TaNbAsP in Imm2, no. 44, +2% (001) biaxial strain / DFT-PBE / average volume per atom 17.2 Å^3/atom
Si2C3 in R3m, no. 160, at 12 gigapascals / non-SCC DFTB (tight binding) / average volume per atom 9.9 Å^3/atom
GeSiO4 in P1, no. 1, P1 ordered phase, 25% dissimilar pairs / SevenNet-l3i5 (machine-learned potential) (remark: doubtful: the cells may differ in a second way, such as a distortion that only some of them made, so their differences needn't come from the stated change) / average volume per atom 16.4 Å^3/atom
Au2NiSn in Fm-3m, no. 225 / DFT-r2SCAN / average volume per atom 16.9 Å^3/atom
zinc blende GaN in F-43m, no. 216, +1.5% (001) biaxial strain / DFT-PBE / average volume per atom 11.9 Å^3/atom; vs measured: unstrained GaN (P63mc): volume 11.52 Å³/atom (diffraction)
C54 TiSi2 in Fddd, at 12 GPa / PET-MAD-S 1.6 (machine-learned potential) / average volume per atom 12.9 Å^3/atom; vs measured: TiSi2 (Fddd) at ambient pressure: volume 14.14 Å³/atom (diffraction)
Cd2OTe in P3m1, no. 156 / PET-OMat-S (machine-learned potential) / average volume per atom 25.5 Å^3/atom
ilmenite-type LiAsO3 in R-3 / MACE-MPA-0 (machine-learned potential) / average volume per atom 10.1 Å^3/atom; vs measured: volume 9.48 Å³/atom (diffraction)
Se in P3121, -1% uniaxial strain along [11-20] / DFT (LDA) / average volume per atom 22.8 Å^3/atom; vs measured: unstrained Se (P3121): volume 26.10 Å³/atom (diffraction)
NbW2MoSe8 in Pmm2, no. 25, +1.5% (010) biaxial strain / GFN1-xTB (tight binding) / average volume per atom 19.2 Å^3/atom
Sc3BN4 in Pm / DFT-PBEsol / average volume per atom 11.9 Å^3/atom
HfTi3N4 in P4/mmm, no. 123 / GFN1-xTB (tight binding) / average volume per atom 9.4 Å^3/atom